Simulation summary

Sc₃CsTe₄ (0001) (P3̄m1) | r2SCAN+rVV10 | specific surface energy 0.44 J/m²
Al₂LaCaSi₂ (P6̄m2) | DFT (r2SCAN) | heat of formation -0.57 eV/atom
Ba4NbBi4 (P42/nmc) | r2SCAN+rVV10 | bulk modulus B 31 GPa
Pt₃Ni₂Ti₄ (Cmmm) | DFT (r2SCAN) | heat of formation -0.78 eV/atom
Ta₂CrO₈ (Pnma) | DFT (r2SCAN) | bulk modulus B 143 GPa
Hf₂BO₈P (I4̄) | DFT (r2SCAN) | shear modulus 122 GPa | elastic modulus (E) 318 GPa
Ag₃LaCa (Cmcm) | DFT (r2SCAN) | cell volume per atom 25.7 Å^3/atom
NbCuF₈ (P2₁) | hybrid DFT (HSE06) | theoretical energy gap 3.86 eV
Sn₂RaSe₅ (110) (Pbam) | r2SCAN+rVV10 | specific surface energy 0.33 J/m²
GaGeAsO₆ (P312) | r2SCAN+rVV10, averaged at 300 K | direction-averaged hole mass 2.30 m_e
Cu₁₅O₁₆ (P1̄) | r2SCAN+U+rVV10 | net magnetic moment μ 0.00 μ_B/atom
Ga₅V₂ (P4/mbm) | DFT (r2SCAN) | cell volume per atom 15.4 Å^3/atom; vs experiment: volume 15.47 Å³/atom (diffraction)